DFT results

formula, symmetry, case, theory, remark, highest Γ-point phonon frequency [cm-1], measured
rhombohedral Co3Si2, No. 166, using the Co3Ge2 cell parameters, PBEsol, without LO-TO splitting, 434, -
monoclinic K2CaHfS4, No. 10, -, optB86b-vdW, without LO-TO splitting, 311, -
rhombohedral Hf2Ta3Rh, No. 166, -, PBEsol, without LO-TO splitting, 263, -
ScZr2MgN, P4/mmm, +2.4% biaxial strain in the (001) plane, HSE06, without LO-TO splitting, 541, -
rhombohedral ScAsO3, No. 160, -, r2SCAN, without LO-TO splitting, 750, -
Ta4NbW, C2/m, -0.8% biaxial strain in the (010) plane, PET-OMAD-S (machine-learned potential), without LO-TO splitting, 200, -
CrB-type YGe, No. 63, uniaxial strain ∥ [100]: -2.4%, PET-OMat-S (machine-learned potential), without LO-TO splitting, 208, -
Rh2In2Sn, P-3m1, -1.5% biaxial strain in the (0001) plane, HSE06, without LO-TO splitting, 212, -
ilmenite-type MgGeO3, R-3, +1.5% biaxial strain in the (10-10) plane, PBEsol, without LO-TO splitting, 672, "unstrained MgGeO3 (R-3): highest zone-centre phonon 719 cm⁻¹ (powder, 293 K, Raman spectroscopy)"
monoclinic Hf4CO, No. 10, -, HSE06, without LO-TO splitting, 594, -
monoclinic ordered In0.5Ga0.25Al0.25P, No. 8, -, PBEsol, without LO-TO splitting, 420, -
tetragonal Ni2AuIn, No. 123, using the Pd2AuIn cell parameters, rev-vdW-DF2, without LO-TO splitting, 146, -
hexagonal Zr2N2Se, No. 194, -, LDA, without LO-TO splitting, 640, -
hexagonal NbAuAl, No. 187, using the HfAuAl cell parameters, PBEsol, without LO-TO splitting, 320, -
monoclinic BaSrMgB2S6, No. 8, "+2% biaxial strain parallel to (100), zero out-of-plane strain", PBEsol, without LO-TO splitting, 846, -
monoclinic ordered Mg0.5Cd0.25Hg0.25Se, No. 6, "+1.5% biaxial strain parallel to (100), zero out-of-plane strain", r2SCAN, without LO-TO splitting, 287, -
cubic ZrPd2Al, No. 225, using the ZrPd2In cell parameters, HSE06, without LO-TO splitting, 204, -
NaLiZnS2, P3m1, -, PBEsol, without LO-TO splitting, 440, -
Cd4ZnTe5, Imm2, -, Stillinger-Weber (force field), without LO-TO splitting, 257, -
monoclinic ordered Cd0.5Zn0.5Se0.75Te0.25, No. 8, -, r2SCAN, without LO-TO splitting, 209, -
CdCu2SiS4, Pmn21, on the lattice of MnCu2SiS4, SevenNet-l3i5 (machine-learned potential), without LO-TO splitting, 512, -
orthorhombic Li2TlCl3, No. 71, -, HSE06, without LO-TO splitting, 339, -
trigonal CsKNaP, No. 164, -, r2SCAN, without LO-TO splitting, 180, -
tetragonal ordered Ge0.25Si0.75C, No. 115, "ε = +3% along [001], all other strain components zero", r2SCAN, without LO-TO splitting, 885, -